At the DFT (LDA) level, TiSiC$_2$ (P3m1, No. 156) shows a computed max. energy gap near E$_F$ of 1.034 eV and a computed energy of the lowest unoccupied state relative to the highest occupied state of 1.034 eV.

At the DFT-r2SCAN level, half-Heusler TaRuSb shows a computed max. energy gap near E$_F$ of 0.845 eV and a computed energy of the lowest unoccupied state relative to the highest occupied state of 0.845 eV.

At the DFT (LDA) level, Vac$_\text{Al}$ (q = 0) in scandium aluminate (R32, No. 155) (40-atom host supercell) shows a computed max. energy gap near E$_F$ of 4.083 eV and a computed energy of the lowest unoccupied state relative to the highest occupied state of 0.000 eV.

According to DFT-r2SCAN, Zn$_\text{Ag}$ in B1 silver bromide (1 out of 16) has a computed max. energy gap near E$_F$ of 0.956 eV and a computed energy of the lowest unoccupied state relative to the highest occupied state of 0.000 eV. Experimentally, undoped AgBr (Fm-3m) has a band gap of 2.5 eV (powder, UV-vis diffuse reflectance).

According to DFT-PBE, F$_\text{O}$ (next to 2 Si) in TiSi$_2$O$_6$ (C222, No. 21) (16.7% F-doped) (remark: doubtful: it relaxed to a cell whose proportions differ from the given one's by over 8%) has a computed max. energy gap near E$_F$ of 3.633 eV and a computed energy of the lowest unoccupied state relative to the highest occupied state of 0.000 eV.

According to DFT (LDA), 2H-chromium diselenide (at a (0001) biaxial strain of +1%) has a computed max. energy gap near E$_F$ of 0.393 eV and a computed energy of the lowest unoccupied state relative to the highest occupied state of 0.393 eV. Experiment gives CrSe2 (1H (trigonal prismatic) monolayer, P63/mmc) a band gap of 0.75 eV (monolayer, film, nanostructure, scanning tunneling spectroscopy).

According to PBE+D3, O$_\text{N}$ (site 1 of 2) in β-germanium nitride (P6$_3$/m, No. 176) (1 out of 16) has a computed max. energy gap near E$_F$ of 1.501 eV and a computed energy of the lowest unoccupied state relative to the highest occupied state of 0.000 eV.

According to DFT-PBEsol, OsRuAs$_4$ (P2/m, No. 10) has a computed max. energy gap near E$_F$ of 0.517 eV and a computed energy of the lowest unoccupied state relative to the highest occupied state of 0.517 eV.

At the r2SCAN+rVV10 level, ordered WS$_{1.5}$Se$_{0.5}$ (C2/m, No. 12) shows a computed max. energy gap near E$_F$ of 0.928 eV and a computed energy of the lowest unoccupied state relative to the highest occupied state of 0.928 eV.

At the DFT-HSE06 level, Cu$_3$NbSe$_3$S (R3m, No. 160) shows a computed max. energy gap near E$_F$ of 2.220 eV and a computed energy of the lowest unoccupied state relative to the highest occupied state of 2.220 eV.

At the HSE06@PBE level, ordered Ge$_{0.5}$Si$_{2.5}$N$_4$ (Pm, No. 6) shows a computed max. energy gap near E$_F$ of 5.602 eV and a computed energy of the lowest unoccupied state relative to the highest occupied state of 5.602 eV.

According to HSE06@PBE, InGaO$_3$ (R$\bar{3}$, No. 148) has a computed max. energy gap near E$_F$ of 2.980 eV and a computed energy of the lowest unoccupied state relative to the highest occupied state of 2.980 eV. Experimentally, InGaO3 (β-Ga2O3 type, C2/m) has a band gap of 3.3 eV (approximate).

At the mBJ level, In$_2$GeSiO$_7$ (Cm, No. 8) shows a computed max. energy gap near E$_F$ of 4.676 eV and a computed energy of the lowest unoccupied state relative to the highest occupied state of 4.676 eV.

At the DFT-PBEsol level, Bi$_\text{Ti}$ in Ba$_2$TiSnO$_6$ (Amm2, No. 38) (1 out of 4) shows a computed max. energy gap near E$_F$ of 1.022 eV and a computed energy of the lowest unoccupied state relative to the highest occupied state of 0.000 eV.

At the WC level, sodium hydrosulfide (P2$_1$/m, No. 11) shows a computed max. energy gap near E$_F$ of 3.253 eV and a computed energy of the lowest unoccupied state relative to the highest occupied state of 3.253 eV.

According to PBE0@PBE, a neutral Se vacancy (site 3 of 3) in W2SSe3 (P-1) (24-atom cell) has a computed max. energy gap near E$_F$ of 1.591 eV and a computed energy of the lowest unoccupied state relative to the highest occupied state of 1.591 eV.

According to vdW-DF-C09, Ta$_\text{Hf}$ (site 1 of 2) in ordered Hf$_{0.75}$Zr$_{0.25}$O$_2$ (Amm2, No. 38) (1 out of 6) has a computed max. energy gap near E$_F$ of 3.792 eV and a computed energy of the lowest unoccupied state relative to the highest occupied state of 0.000 eV.

At the DFT-PBEsol level, MgCdZnO$_3$ (Imm2, No. 44) shows a computed max. energy gap near E$_F$ of 0.712 eV and a computed energy of the lowest unoccupied state relative to the highest occupied state of 0.712 eV.

At the DFT-PBE level, In$_\text{P}$ (q = 0) in InAlPAs (R3m, No. 160) (28-atom host supercell) shows a computed max. energy gap near E$_F$ of 0.718 eV and a computed energy of the lowest unoccupied state relative to the highest occupied state of 0.000 eV.

At the HSEsol level, Vac$_\text{S}$ (q = 0) (next to 3 Hf) in a sheet of Hf$_2$ZrS$_6$ (27-atom host supercell) shows a computed max. energy gap near E$_F$ of 1.988 eV and a computed energy of the lowest unoccupied state relative to the highest occupied state of 0.231 eV.

According to B3LYP, Ga$_2$AlP$_2$As (P3m1, No. 156) has a computed max. energy gap near E$_F$ of 2.780 eV and a computed energy of the lowest unoccupied state relative to the highest occupied state of 2.780 eV.

At the DFT-PBE level, Vac$_\text{N}$ (q = 0) (site 2 of 2) in GaAl$_2$N$_3$ (Immm, No. 71) (30-atom host supercell) (remark: doubtful: the moment doesn't fit the electron count, so bands are partly filled on this k-mesh) shows a computed max. energy gap near E$_F$ of 2.033 eV and a computed energy of the lowest unoccupied state relative to the highest occupied state of 0.000 eV. Experimentally, GaAl2N3 (alloy, P63mc) has a band gap of 4.87 eV (film, optical transmittance and reflectance).

At the DFT-HSE06 level, C$_\text{N}$ in Al$_3$NO$_3$ (R$\bar{3}$m, No. 166) (1 out of 4) shows a computed max. energy gap near E$_F$ of 2.714 eV, a computed energy of the lowest unoccupied state relative to the highest occupied state of 0.000 eV, a total spin magnetic moment of the cell of 1 μB and a highest spin moment of any atom of 0.397 μB.

At the HSE06@PBE level, Vac$_\text{S}$ (q = 0) (site 2 of 3) in ordered AlSe$_{0.25}$S$_{0.75}$ (P3m1, No. 156) (32-atom host supercell) shows a computed max. energy gap near E$_F$ of 1.337 eV and a computed energy of the lowest unoccupied state relative to the highest occupied state of 1.337 eV.

According to DFT-HSE06, a 2D sheet of BiSbSTe$_2$ has a computed max. energy gap near E$_F$ of 1.208 eV and a computed energy of the lowest unoccupied state relative to the highest occupied state of 1.208 eV.

At the PW91 level, K4ICl3 (Pm-3m) shows a computed max. energy gap near E$_F$ of 4.765 eV and a computed energy of the lowest unoccupied state relative to the highest occupied state of 4.765 eV.

According to DFT-PBEsol, Ga$_6$Al$_2$P$_7$As (P3m1, No. 156) has a computed max. energy gap near E$_F$ of 1.167 eV and a computed energy of the lowest unoccupied state relative to the highest occupied state of 1.167 eV.

According to PBE0@PBE, W$_\text{Mo}$ (next to 6 S) in molybdenum sulfide selenide (P$\bar{3}$m1, No. 164) (1 out of 12) has a computed max. energy gap near E$_F$ of 1.799 eV and a computed energy of the lowest unoccupied state relative to the highest occupied state of 1.799 eV. When MoSeS (Janus 1H monolayer, P3m1) is measured, the optical gap is 1.75 eV (monolayer, 77 K, photoluminescence).

At the GFN1-xTB (tight binding) level, a neutral Si-on-Ge antisite in GeSi11 (P3m1) (48-atom cell) shows a computed max. energy gap near E$_F$ of 0.361 eV and a computed energy of the lowest unoccupied state relative to the highest occupied state of 0.361 eV.

At the DFT-PBEsol level, In$_\text{Cd}$ (7-fold site) in cadmium orthotellurate (P2$_1$/c, No. 14) (16.7% In-doped) shows a computed max. energy gap near E$_F$ of 0.623 eV and a computed energy of the lowest unoccupied state relative to the highest occupied state of 0.000 eV.

At the rSCAN level, Ge$_\text{B}$ in GaAl$_2$BP$_4$ (Pmm2, No. 25) (1 out of 4) shows a computed max. energy gap near E$_F$ of 0.960 eV and a computed energy of the lowest unoccupied state relative to the highest occupied state of 0.000 eV.

At the DFT-PBEsol level, SnGeSi2O8 (Cmm2) shows a computed max. energy gap near E$_F$ of 2.393 eV and a computed energy of the lowest unoccupied state relative to the highest occupied state of 2.393 eV.